[PBEsol] Al (Fm-3m), -0.5% uniaxial strain along [110]: density of states within about 0.2 eV of the Fermi level = 0.382 states/eV per atom, mean Fermi velocity = 14.89 10⁵ m/s, Drude plasma energy (mean over directions) = 12.44 eV, resistivity times mean free path, ρλ (mean over directions) = 5.019 10⁻¹⁶ Ω m², energy relative to the unstrained cell = 0.241 meV/atom, uniaxial stress, positive in tension = -0.768 GPa [experimental value: unstrained Al (Fm-3m): plasma energy = 15.3 eV (Drude fit to optical data), product of resistivity and mean free path = 7.6 10⁻¹⁶ Ω m² (single crystal, by Fuchs' model, residual resistivity against thickness)]